According to DFT (PBEsol), Ti₃NbO₈ [Pmm2] (+1.5% equibiaxial strain in (100)) has a cell volume per atom of 18 Å3/atom.

At the DFT (PBEsol) level, B2 GaCo [Pm3̄m] shows a cell volume per atom of 12 Å3/atom. In experiments on it, the volume is 11.92 Å³/atom (diffraction).

According to non-SCC DFTB (tight binding), 14H-carborundum has a cell volume per atom of 11 Å3/atom. Measurements on it find a volume of 10.35 Å³/atom (diffraction).

At the DFT (PBE) level, TaNbCo3Ga [P-6m2] (-1.6% uniaxial strain along [0001]) shows a cell volume per atom of 13 Å3/atom.

At the DFT (PBE) level, Cr₄SmGe₂ [I4/mcm] shows a cell volume per atom of 16 Å3/atom.

According to PET-OMat-S (machine-learned potential), Ni3Cd3Te4 [Pm] (-1.6% biaxial strain in the (010) plane) has a cell volume per atom of 23 Å3/atom.

At the DFT (PBEsol) level, petedunnite (ZnCaSi₂O₆) [C2/c] shows a cell volume per atom of 11 Å3/atom. Experiment gives ZnCaSi2O6 (C2/c) a volume of 11.10 Å³/atom (298 K, diffraction).

According to PBE+D3, ordered AlAs₀.₅Sb₀.₅ [P3m1] (+1% strain applied along the [11̄00] axis) has a cell volume per atom of 27 Å3/atom.